DFT results

r²SCAN+rVV10 run on AlBNAs (space group R3m), 0.5 GPa finished: relative change in volume ΔV/V_0 = -0.671 %
r2SCAN run on NbMnC (space group Pnc2) (remark: doubtful: it includes the strain energy of another functional's geometry) finished: ΔH_f = -0.22 eV per atom
PBE+D3(BJ) run on ordered Mg0.25Zn0.75S (space group Pm), Pm-type order, 33% pairs of dissimilar atoms (remark: doubtful: it includes the strain energy of another functional's geometry) finished: ΔH_f = -1.03 eV per atom
PBEsol run on LaAlPAs (space group P3m1), on the lattice of InAlPAs finished: lowest optical phonon frequency at Γ (imaginary shown as negative) = -39.23 cm^-1
PBE+U run on SrLaFeO4 (space group Cmcm) finished: total magnetic moment per atom = 0.00 μ_B/atom
PBE run on TaVS5 (space group I4mm), at 2 GPa finished: density of electronic states g(E) within roughly 0.2 eV on either side of the Fermi level = 0.548 states/eV per atom
r²SCAN+rVV10 run on Sn2Ga2Te5 (space group P-3m1) finished: calculated density = 6.424 g/cm^3, average nearest-neighbor distance ⟨d_NN⟩ = 2.909 Å, a-axis lattice constant = 4.181 Å, c-axis lattice parameter = 17.33 Å, avg. NN distance at the Sn site (6 neighbors) = 3.074 Å
LDA run on SiGe (space group Pmma) finished: theoretical E_g = 0.28 eV [experimental value: Si0.5Ge0.5 (alloy, amorphous): optical gap 1.45 eV (film, hydrogenated a-Si,Ge:H, about 50 at.% Ge, glow discharge, Tauc plot)]
PBE+D3(BJ) run on alpha-HgI2 (space group P42/nmc), under biaxial strain of +1.2% in the (001) plane (remark: without LO-TO splitting) finished: highest-frequency Γ mode without LO–TO splitting = 128 cm^-1 [experimental value: unstrained HgI2 (red, P42/nmc): highest zone-centre phonon 144 cm⁻¹ (single crystal, B1g mode; some weaker modes not observed, Raman)]
PBEsol run on ordered HgS0.5Se0.5 (space group P3m1), (0001)-plane biaxial strain: +3%, cell clamped out of plane finished: ΔE vs. the undeformed cell = 17.35 meV per atom, average in-plane stress (σ_xx + σ_yy)/2 (tensile > 0) = 3.236 GPa
PBE run on CoPt2Ni (space group Pmmm) finished: volume per atom = 13.4 Å³ per atom
PBEsol run on Zn3SeTe2 (space group C2/m) finished: density of electronic states g(E) within roughly 0.4 eV on either side of the Fermi level = 0.308 states/eV per atom
HSE06 run on NaH (space group Fm-3m) finished: theoretical E_g^dir = 5.837 eV
PET-OMat-S (machine-learned potential) run on Al8P5As2Sb (space group R3m) finished: volume per atom = 22.5 Å³ per atom
B3LYP run on ordered MgSe0.25Te0.75 (space group Cm), (001)-plane biaxial strain: +3%, cell clamped out of plane finished: theoretical E_g = 3.01 eV
LDA run on scacchite (MnCl2) (space group R-3m) (remark: not the ground state) finished: maximum atom-resolved spin moment = 4.449 μ_B
r2SCAN run on Al2PAs (space group P3m1), +1% biaxial strain in the (0001) plane finished: lowest optical phonon frequency at Γ (imaginary shown as negative) = 53.02 cm^-1, ε_∞ (isotropic average) = 7.803, orientationally averaged refractive index in the long-wavelength limit = 2.793, birefringence (n_e − n_o) = -0.018
PBEsol run on CuAgAl (space group Pmmm) finished: volume per atom = 17.5 Å³ per atom
HSE06 run on ordered Zr1.5Hf1.5N4 (space group Imm2) finished: theoretical E_g^dir = 1.922 eV
PBE+U run on CsCo2F7 (space group Cmmm) finished: total magnetic moment per atom = 0.00 μ_B/atom
LDA run on ZnGeN2 (space group R3m) finished: volume per atom = 11.2 Å³ per atom [experimental value: ZnGeN2 (Pna21): volume 11.40 Å³/atom (diffraction)]
MACE-MPA-0 (machine-learned potential) run on RbPt2S3 (space group R-3m) (remark: without LO-TO splitting) finished: highest-frequency Γ mode without LO–TO splitting = 332 cm^-1
PBEsol run on VTa2NbS8 (space group Pmmm), (001)-plane biaxial strain: -3%, cell clamped out of plane finished: average nearest-neighbor distance ⟨d_NN⟩ = 2.340 Å, shortest bond length from S to its first coordination sphere = 2.271 Å, maximum first-shell S–neighbour separation r_max = 2.437 Å
PBEsol run on orthorhombic tridymite (SiO2) (space group C2221), -2.4% biaxial strain in the (100) plane finished: a-axis lattice constant = 4.943 Å, lattice parameter b = 8.662 Å, c-axis lattice parameter = 8.118 Å, calculated density = 2.296 g/cm^3, average nearest-neighbor distance ⟨d_NN⟩ = 1.613 Å, shortest bond length from Si to its first coordination sphere = 1.605 Å [experimental value: SiO2 (C2221): a = 5.034, b = 8.755, c = 8.212 Å (diffraction, on the paper's own axes); unstrained SiO2 (α-tridymite, C2221): density 2.26 g/cm³ (natural mineral)]
PBE run on PtFe (space group Pm-3m), constrained to the NiFe lattice finished: total magnetic moment per atom = 1.49 μ_B/atom [experimental value: unstrained PtFe (L1_0, P4/mmm): saturation moment per atom 1.7 μB (approximate value, magnetometry)]
r2SCAN run on Al2NP (space group P-6m2), 4 GPa finished: theoretical E_g = 0.00 eV
r2SCAN run on antiperovskite Ca3SnO (space group Pm-3m), +4.5% shear strain between [001] and [110] (remark: without LO-TO splitting) finished: highest-frequency Γ mode without LO–TO splitting = 308 cm^-1
PET-OMAD-S (machine-learned potential) run on GeSi2N4 (space group Cc), under biaxial strain of +1% in the (001) plane finished: volume per atom = 10.3 Å³ per atom
PET-MAD-S 1.6 (machine-learned potential) run on LiZn (space group R-3m) finished: volume per atom = 14.4 Å³ per atom [experimental value: LiZn (Fd-3m): volume 15.14 Å³/atom (diffraction)]
PBEsol run on Rh2Co4CuAl7 (space group Amm2), +5.4% shear strain between [100] and [010] (remark: doubtful) finished: shear stress component = 7.288 GPa
r2SCAN run on Sc3C2F (space group P-3m1), P3m1 order with 33% unlike pairs finished: a-axis lattice constant = 3.337 Å, c-axis lattice parameter = 8.232 Å, calculated density = 3.721 g/cm^3, average nearest-neighbor distance ⟨d_NN⟩ = 2.281 Å
BLYP run on L12 Pd3Fe (space group Pm-3m) finished: density of electronic states g(E) within roughly 0.2 eV on either side of the Fermi level = 0.909 states/eV per atom, spin polarisation in the vicinity of the Fermi level = -55.67 %, maximum atom-resolved spin moment = 3.382 μ_B [experimental value: ordered moment 3.1 μB (Cu3Au type, for Fe, atomically ordered, neutron diffraction)]